{"compound": "Au1 Ni3 Pt1 Zn3", "space_group": "P-4m2", "system": "(100) in-plane biaxial strain of +0.8%", "method": "PET-OMat-S (machine-learned potential)", "E_strain [meV/atom]": 0.677, "average of the two in-plane principal stresses (tension taken as positive) [GPa]": 1.021}
{"compound": "Ge2 S1 Se1", "space_group": "R-3m", "method": "PBE", "remark": "doubtful: the gap is so narrow that the bands may be crossed or inverted", "calculated smallest direct gap [eV]": 0.081, "measured": "Ge2 S1 Se1 (alloy, Pnma): smallest direct gap = 1.38 eV (polarised absorption and photoreflectance)"}
{"compound": "Al1 In1 N6 Sc4", "space_group": "C2/m", "method": "SevenNet-l3i5 (machine-learned potential)", "enthalpy of formation [eV atom⁻¹]": -1.4}
{"compound": "Ni5Ge2Si3", "space_group": "P4/mmm", "method": "PBEsol", "mass density [g/cc]": 7.397, "mean NN distance [Å]": 2.428, "a-axis lattice constant [Å]": 2.826, "c-axis lattice parameter [Å]": 14.70, "first-shell ⟨d⟩ at the Ni site [Å]": 2.605}
{"compound": "InBi", "space_group": "P4/nmm", "system": "-2.4% uniaxial strain along [001]", "method": "PBE+D3(BJ)", "remark": "doubtful: the pseudopotential, basis or grid may have caused an error; without LO-TO splitting", "highest-frequency Γ mode without LO–TO splitting [cm⁻¹]": 123}
{"compound": "B2 CoGa", "system": "ε_biax = +3% in the (110) plane, all other strains zero", "method": "WC", "calculated energy band gap [eV]": 0.0}
{"compound": "LaFeO3", "space_group": "R-3c", "system": "at 4 GPa", "method": "PBEsol", "volumetric strain [%]": -2.211}
{"compound": "Ba2 Co1 Mo1 O6", "space_group": "Fm-3m", "method": "MACE-MPA-0 (machine-learned potential)", "volume [Å³ per atom]": 14, "measured": "volume = 13.22 Å³/atom (diffraction)"}
{"compound": "Ca1 Ga9 Ni1", "space_group": "P63/mmc", "method": "PBE", "a-axis lattice constant [Å]": 7.700, "c-axis lattice parameter [Å]": 7.860}
{"compound": "zinc-blende ZrC", "space_group": "F-43m", "method": "PBEsol", "volume [Å³ per atom]": 16, "measured": "ZrC (Fm-3m): volume = 12.98 Å³/atom (298 K, diffraction)"}
{"compound": "Cs1 Ga1 O1 Se1", "space_group": "Pmm2", "system": "pressurized to 1 GPa", "method": "PBE", "volume [Å³ per atom]": 26}
{"compound": "Hg1 S2 Se1 Zn2", "space_group": "P3m1", "method": "HSE03", "calculated smallest direct gap [eV]": 0.859}